Computed values

Calculations on CaC (space group C2/m) with rev-vdW-DF2 yield a ρ_calc of 1.98 g cm⁻³, a signed distance to the hull of all other phases (positive above) of 125 meV/atom and an electronic density of states at the Fermi level N(E_F) of 0.53 per eV per atom.
With r2SCAN meta-GGA, we obtain for ZrSc3N4 (space group Pm-3m, cubic) a shear modulus G of 177 GPa and a modulus of elasticity of 423 GPa.
With r2SCAN meta-GGA, we obtain for MgPd14Sn (space group P4/mmm) a bulk elastic modulus of 171 GPa.
Calculations on rhombohedral chromium(III) chloride with r2SCAN+U+rVV10 (remark: the magnetic order is undecided) yield a largest atom-resolved magnetic moment of 2.74 μB, a saturation magnetic polarisation J_s of 0.39 T and a ferromagnetic stabilization energy relative to the lowest competing magnetic order of 0.0 meV per magnetic atom. Experimentally, CrCl3 (R-3) has an ordered moment of 2.86 μB (single crystal, for Cr, 5.5 K, single-crystal neutron diffraction) and a saturation magnetisation of 0.39 T (BiI3 type).
With r2SCAN+rVV10, we obtain for TiMn2Se6 (space group P-3m1, trigonal) a formation energy from the elements of -0.9 eV atom⁻¹.
Calculations on TcSrP (space group P4/nmm, tetragonal) with r2SCAN+rVV10 yield a computed VBM–CBM gap of 0.0 eV.
With r2SCAN meta-GGA, we obtain for the (105) surface of Ti3Co2 (space group P4/mmm) a surface formation energy of 2.2 J/m².
With r2SCAN meta-GGA, we obtain for YCu4Ge2 (space group P42/mnm) a shear modulus G of 42 GPa and a modulus of elasticity of 113 GPa.